DFT results

Q: What does DFT-PBEsol give for PtPd2NiSi4 (space group Pm) (-1% biaxial strain in the (010) plane)?
A: The cell length a is 5.386 angstrom, the lattice constant b is 3.512 angstrom, the lattice constant c is 5.876 angstrom, the calculated density is 8.650 g/cm³, the nearest-neighbor distance averaged over all atoms is 2.368 angstrom and the distance from nickel to the closest atom in its first coordination shell is 2.340 angstrom.

Q: What does TPSS give for tetragonal IrRh (space group No. 123) (remark: doubtful: it includes the strain energy of another functional's geometry)?
A: The energy relative to the ordered Pmmm structure is -0.901 meV per atom.

Q: What does DFT-PBEsol give for TaZrN2 (space group P-6)?
A: The N(E) within ~0.4 eV of EF is 0.413 states/eV per atom.

Q: What does DFT (LDA) give for GeSn2N4 (space group I-42d) (at 8 GPa)?
A: The calculated electronic band gap is 1.19 eV.

Task: estimate the DFT-PBEsol result for tetragonal In2SbAs (space group No. 115).
Answer: volume 31.4 Å3/atom

Task: estimate the DFT-PBEsol result for Nb2AlC MAX phase (on the lattice of Nb2GaC).
Answer: N(E) within ~0.2 eV of EF 0.399 states/eV per atom, G_VRH 125.2 GPa, Young's modulus E in the Hill approximation 309.7 GPa, elastic stiffness coefficient c11 335.5 GPa, elastic stiffness coefficient c12 99.64 GPa and elastic stiffness coefficient c13 143.7 GPa
In the lab, unstrained Nb2AlC (P63/mmc) shows a shear modulus of 117 GPa and a Young's modulus of 286 GPa.

Task: estimate the DFT (r2SCAN) result for orthorhombic CsCNS (space group No. 62) (-0.5% biaxial strain in the (001) plane).
Answer: average electron effective mass 0.88 m₀

Task: estimate the PET-OMat-S (machine-learned potential) result for stannite Cu2FeSnS4 (+4.5% uniaxial strain along [110]).
Answer: volume 20.3 Å3/atom
When unstrained Cu2FeSnS4 (I-42m) is measured, the volume is 19.91 Å³/atom (diffraction).

Task: estimate the MACE-MPA-0 (machine-learned potential) result for cubic Mo2CoAl (space group No. 216) (remark: without LO-TO splitting).
Answer: highest-frequency Γ mode without LO–TO splitting 300 1/cm

Task: estimate the DFT-PBEsol result for rhombohedral CdZn3S3Se (space group No. 160) (+3% biaxial strain in the (0001) plane).
Answer: strain component in the direction normal to (0001) -2.121 %

Q: What does PET-OMat-S+D3(BJ) (machine-learned potential) give for monoclinic AlB5N3As3 (space group No. 5)?
A: The lowest optical phonon frequency at Γ (imaginary shown as negative) is 41.44 1/cm.

Q: What does DFT-PBEsol give for orthorhombic CuAgCr2Ti2S8 (space group No. 44) (+3% uniaxial strain along [100], other dimensions held)?
A: The calculated electronic band gap is 0.00 eV.